Crystal  Symmetry  Theory  Remark  Formation energy [eV per atom]  experimental value
InAl5PSb5  P3m1, no. 156  SCAN  doubtful: it includes the strain energy of another functional's geometry  -0.23  -
ordered Sn0.5Ge0.5Se2  C2/m, no. 12  r²SCAN+rVV10  -  -0.28  -
Ga2GeSe5  Cmcm, no. 63  LDA  doubtful: it includes the strain energy of another functional's geometry  -0.23  -
LaCu2BiO2Te2  Cmm2, no. 35  SevenNet-0 (machine-learned potential)  -  -1.26  -
PbGa2  I4/mmm, no. 139  LDA  doubtful: it includes the strain energy of another functional's geometry  0.09  -
rock-salt InSe  Fm-3m  r2SCAN  -  -0.55  InSe (R3m): formation enthalpy = -118 kJ/mol (at 298 K)
Au2PBi  I-42d  SCAN+rVV10  doubtful: it includes the strain energy of another functional's geometry  0.04  -
SrMnO3  R-3c, no. 167  PBEsol  not the ground state  -2.34  -